Computed values

Q: What does DD-r2SCANH give for BaAu2O2 (space group I41/amd)?
A: The theoretical E_gap is 3.05 eV.

In experiments on Mg0.75Cd0.25Te (alloy, F-43m), the band gap is 2.8 eV (film).
Q: What does HSE06 give for cubic ordered Mg₀.₇₅Cd₀.₂₅Te (space group P4̄3m)?
A: The theoretical E_gap is 2.69 eV.